Simulation summary

T2-MgAl₂C₂ (space group No. 164), under biaxial strain of +1.2% in the (0001) plane by PBEsol → unit-cell edge length a 3.416 Å, lattice parameter c 5.741 Å, mass density 2.927 g cm⁻³, mean nearest-neighbour distance 2.122 Å, shortest Mg–X distance (X in the first shell) 2.509 Å, d_max from Mg to its first coordination shell 2.816 Å; vs experimental value: unstrained MgAl2C2 (P-3m1): a = 3.377 Å
K2HgAs (space group P63/mmc), -1% biaxial strain in the (10-10) plane by PET-MAD-S 1.6 (machine-learned potential) → strain energy Es 0.422 meV/atom, mean in-plane stress (negative in compression) -0.187 GPa
pyrite-type PtP₂, under biaxial strain of +1.5% in the (001) plane by PBEsol → conduction-band effective mass 0.22 m0
Cd1 Hg1 Se2 (space group No. 156), under biaxial strain of -3% in the (11-20) plane by PBEsol → volume per atom 28.0 Å3/atom
Ge1 Mo1 Si1 (space group No. 107), under biaxial strain of +3% in the (001) plane by r2SCAN+rVV10 (remark: doubtful) → average DOS within approximately ±0.2 eV of the Fermi level 0.084 states/eV per atom
Mo1 S1 Se3 W1 (space group No. 156), +3% (0001) biaxial strain, out-of-plane dimension fixed by vdW-DF-C09 (remark: doubtful: the gap is so narrow that the bands may be inverted) → conduction-band effective mass 0.66 m0
In1 Te1 (space group No. 194) by PBE+D3(BJ) → K0 24 GPa; vs experimental value: In1 Te1 (I4/mcm): bulk modulus 28.7 GPa (high-pressure diffraction)
Nb3Sn (space group Pm-3m) by r2SCAN → unit-cell edge length a 4.212 Å, mass density 8.834 g cm⁻³, mean nearest-neighbour distance 2.978 Å, shortest Nb–X distance (X in the first shell) 2.978 Å, d_max from Nb to its first coordination shell 2.978 Å; vs experimental value: Nb3Sn (Pm-3n): density 8.91 g/cm³ (x-ray lattice parameters)
Ge2 Ir3 Pt1 Si2 (space group No. 38), constrained to the PtNi₃Ge₂Si₂ lattice by PBEsol → average DOS within approximately ±0.2 eV of the Fermi level 0.603 states/eV per atom
C2 Nb1 Ta1 (space group No. 166) by PBE → average DOS within approximately ±0.2 eV of the Fermi level 0.332 states/eV per atom, average Fermi velocity 7.526 10⁵ m/s
ScBSe3 (space group I-4m2), +3% biaxial strain in the (001) plane, other dimensions held by PBE (remark: doubtful) → average DOS within approximately ±0.2 eV of the Fermi level 0.213 states/eV per atom
Gd3FeO6 (space group Cmc21) by PBE+U → volume per atom 14.3 Å3/atom